BaLaZn2Si2 (barium lanthanum zinc silicide) (#164), (11-20) face, t_film = 4.2 Å by MACE-MPA-0 (machine-learned potential) → surface energy 0.89 J/m2
intermetallic Nb4Ru5Zn (#123), (110) face, t_film = 8.9 Å by r2SCAN+D3(BJ)-ATM → surface energy 2.32 J/m2
BCl12Sc7 (#148), scandium-site hafnium (next to 6 Cl), substituted fraction x = 1/14 by HSE06 → density of states within about 0.4 eV of the Fermi level 0.266 states/eV per atom
nickel cobalt sulfide (NiCo2S4) (#141), nickel-site iron, substituted fraction x = 1/4 by MS0 → density of states within about 0.4 eV of the Fermi level 0.554 states/eV per atom
Cs3GaAs2 (cesium gallium arsenide) (#15) by MS0 → calculated band gap 1.53 eV
HfCrP (hafnium chromium phosphide), film, in (001) orientation,, thickness ≈ 8 Å, Fe substituted for the outermost Hf by LDA → calculated band gap 0.00 eV
Sc2Hf3N4 (scandium hafnium nitride) (#164) by WC → density of states within about 0.2 eV of the Fermi level 0.336 states/eV per atom
N8SeTe3Zr8 (#44) by PBEsol → energy of formation -1.61 eV/atom
MgSc4Ag (P4/mmm) by PET-OMat-S (machine-learned potential) → shear modulus (Hill average) 24.05 GPa, Young's modulus (Hill average) 62.78 GPa, elastic constant C11 83.55 GPa, elastic constant C12 31.20 GPa, elastic constant C13 47.27 GPa, elastic constant C33 64.52 GPa
La5NiTe2 (lanthanum nickel telluride) (#55), (100) face, t_film = 8.1 Å by HSE06 → calculated band gap 0.00 eV
intermetallic RuNi3Al4 (#123) by PET-OMat-S (machine-learned potential) → bulk modulus 164 GPa
intermetallic TaRh2 (#63), (010) face, t_film = 11.9 Å by HSE06 → calculated band gap 0.00 eV
CdHgSSe (Cm) by HISS+SOC → calculated widest gap near the Fermi level 1.121 eV, calculated gap between filled and empty levels 1.121 eV
Pd5S2 (P-1), neutral Pd vacancy (4-fold site), 28-atom cell by HISS → density of states within about 0.4 eV of the Fermi level 0.353 states/eV per atom
CaAuInGa (C2/m), (100) surface, 15.6 Å film by HSE06 (remark: doubtful: it includes the strain energy of another functional's geometry) → surface energy 0.75 J/m2
intermetallic MnNi6Ga (#123) by PBEsol+DMFT → largest lasting moment of a d shell in the paramagnet 3.397 μB, largest instantaneous moment of a d shell 3.597 μB
S2SeTeZn4 (#156), neutral zinc vacancy (site 1 of 8), supercell size: 48 atoms, reference: pure elements by LDA (remark: doubtful: it includes the strain energy of another functional's geometry) → defect formation energy 2.17 eV
intermetallic CrRu2 (#62), (100) face, t_film = 10.3 Å by r2SCAN+rVV10 → calculated band gap 0.00 eV
Al2BP3 (#44), (100) face, t_film = 5.4 Å by HSE06 → ionization energy 5.92 eV
AuF2 (Cmce), Cu substituting for Au, 1 in 8 by r2SCAN → density of states within about 0.4 eV of the Fermi level 0.058 states/eV per atom, net spin moment of the cell 0.000 μB, largest spin moment on one atom 0.672 μB
C2GaSTi4 (#187) by PBEsol (remark: without LO-TO splitting) → top optical phonon 647 cm-1
intermetallic TiNbWRu (#47), neutral ruthenium-on-tungsten antisite, supercell size: 32 atoms, reference: pure elements by r2SCAN → defect formation energy -1.33 eV
BaLaNO (#160), (11-20) face, t_film = 5.7 Å by PBEsol → surface energy 1.11 J/m2
ScS (P63/mmc), (10-10) surface, 12.3 Å film by r2SCAN → surface energy 0.99 J/m2
vanadium(V) oxide (V2O5) (#9), neutral oxygen vacancy (site 3 of 5), periodic cell with 28 atoms by r2SCAN+rVV10 → calculated widest gap near the Fermi level 1.707 eV, calculated gap between filled and empty levels 0.243 eV; vs experiment: undoped V2O5 (orthorhombic layered (Pmmn)): optical gap 2.38 eV (optical reflectance)
intermetallic LuNi, film, in (010) orientation,, thickness ≈ 8 Å, La substituted for the outermost Lu by BEEF-vdW → work function 3.09 eV
Bi2Sb2Se3Te3 (C2/m), neutral Sb vacancy, 30-atom cell by r2SCAN+D3(BJ) → mean outward shift of the defect site's first shell of neighbours 0.017 Å, largest shift of a host atom 0.146 Å
ScIn4AlN6 (scandium indium aluminum nitride) (#5), neutral nitrogen vacancy (next to 3 In and 1 Sc), supercell size: 36 atoms, reference: pure elements by r2SCAN+D3(BJ) (remark: doubtful: it includes the strain energy of another functional's geometry) → defect formation energy 2.27 eV
Ag4Al3 (I4mm), Pb substituting for Al (site 1 of 3), 1 in 15 by PBEsol → density of states within about 0.4 eV of the Fermi level 0.347 states/eV per atom
NNbO2Sr (#108), (100) face, t_film = 8.3 Å by HSE06 → surface energy 1.24 J/m2
filled beta-Mn-type Mo3NPd2, (001) face, t_film = 6.8 Å by r2SCAN → surface energy 2.72 J/m2
HgMgP4Si2 (#82) by HSE06 → calculated widest gap near the Fermi level 2.205 eV, calculated gap between filled and empty levels 2.205 eV